Calculated properties

## Cu2HgIn2Se4S (No. 8)
N12-SX results
remark: doubtful: it includes the strain energy of another functional's geometry
energy of mixing from Cu2HgIn2S5 and Cu2HgIn2Se5 in the Cm structure: 1.359 meV/atom

## Hf2Nb2CN3 (Pmm2)
OFR2 results
density of states within about 0.2 eV of the Fermi level: 0.330 states/eV per atom

## MnNiPdSe6 (No. 149)
rev-vdW-DF2 results
remark: not the ground state
volume: 19 Å³ per atom

## Al3AsSb2 (No. 119), biaxially strained by -2.4% in the (001) plane
r²SCAN results
lattice constant a: 4.154 Å
lattice constant c: 18.43 Å
density: 4.171 g/cm³
mean distance to the nearest neighbour: 2.562 Å
shortest distance from Sb to its first shell of neighbours: 2.629 Å
longest distance from Sb to its first shell of neighbours: 2.631 Å

## TiGeO4 (No. 65), under uniaxial strain of -1.5% in the [001] direction
HSE results
computed band gap: 2.9 eV

## BeZnGe2As4 (No. 82), under uniaxial strain of -0.5% in the [110] direction
HSE results
mean transverse strain: 0.102 %

## zinc-blende CdS (F-43m)
r2SCAN-L results
volume: 26 Å³ per atom
experiment: volume 24.81 Å³/atom (diffraction)

## ZrCuAuZn (F-43m)
MACE-MPA-0 (machine-learned potential) results
bulk modulus: 120 GPa